First-principles data

Compound  Space group  System  Theory  Remark  Result  experiment
WSiC2(11-20) slab  R3m  t_film = 9.3 Å  DFT (r2SCAN)  doubtful: it includes the strain energy of another functional's geometry  surface energy per unit area 2.08 J/m²  -
SnGeBi4S8  C2/m  -  hybrid DFT (HSE06)  -  computed electronic band gap 1.03 eV  -
ordered PbS0.5Se0.5(110) slab  P4/mmm  t_film = 12.0 Å  DFT-PBE  -  E_vac − E_CBM 3.37 eV  -
Ni3Sn  P63/mmc  -  RPBE  doubtful  electronic DOS in a window of about ±0.2 eV centered on the Fermi energy 0.572 states/eV per atom  -
orthorhombic GeS  Pnma  two-dimensional structure, 1 monolayer  rev-vdW-DF2  -  E_vac − E_CBM 3.54 eV  GeS (Pnma): electron affinity 4.11 eV (photoemission ionisation energy minus band gap)
wurtzite ZnTe  P63mc  -  DFT-PBEsol  -  formation energy per atom -0.38 eV atom⁻¹  ZnTe (zincblende, F-43m): formation enthalpy -119.2 kJ/mol (298 K)
TeO2(010) slab  P212121  t_film = 4.9 Å  MACE-MPA-0 (machine-learned potential)  -  surface energy per unit area 0.35 J/m²  -
Nb3VN4  P-6m2  -  MACE-MPA-0 (machine-learned potential)  -  atomic volume 10.4 Å³ per atom  -
Li3Ag  Fm-3m  Ag_Li^{0} (next to 8 Li), 32-atom cell, Li-rich growth conditions  DFT (r2SCAN)  -  defect formation energy 0.30 eV  -
AuCdSn2  P-3m1  -  DFT-PBEsol  -  electronic DOS in a window of about ±0.2 eV centered on the Fermi energy 0.347 states/eV per atom; mean Fermi velocity ⟨vF⟩ 8.596 10⁵ m/s; Voigt–Reuss–Hill shear modulus 17.91 GPa; Young's modulus (Voigt–Reuss–Hill average) 49.05 GPa; elastic stiffness constant C11 85.29 GPa; elastic stiffness constant C12 57.43 GPa  -
In3P2As  P3m1  P_As^{0}, periodic cell with 24 atoms  DFT-PBEsol  -  mean outward relaxation of the nearest neighbours around the defect -0.057 Å; largest displacement of a host atom 0.073 Å  -
MgZn3Te4  P-43m  neutral Mg vacancy, 32-atom cell  HSEsol  doubtful  net magnetic moment of the simulation cell (spin only) 2 Bohr magnetons  -
PbSeO3  P21/m  -  DFT (LDA)  -  computed maximum gap around the Fermi energy 2.670 eV; computed energy separation between the highest filled and lowest empty states 2.670 eV  band gap 3.17 eV
MoRu(11-20) slab  P-6m2  t_film = 9.6 Å  DFT-PBE  -  electronic DOS in a window of about ±0.2 eV centered on the Fermi energy 1.018 states/eV per atom  -
ordered Sn0.25Si0.75  P21/m  Ga_Sn, 1/8 substitution  AM05  doubtful: it includes the strain energy of another functional's geometry  substitutional energy -0.74 eV  -
pyrite-type HAlO2(001) slab  -  t_film = 11.9 Å  DFT-PBEsol  -  surface energy per unit area 0.98 J/m²  HAlO2 (boehmite, Cmcm): mean surface energy 0.5 J/m²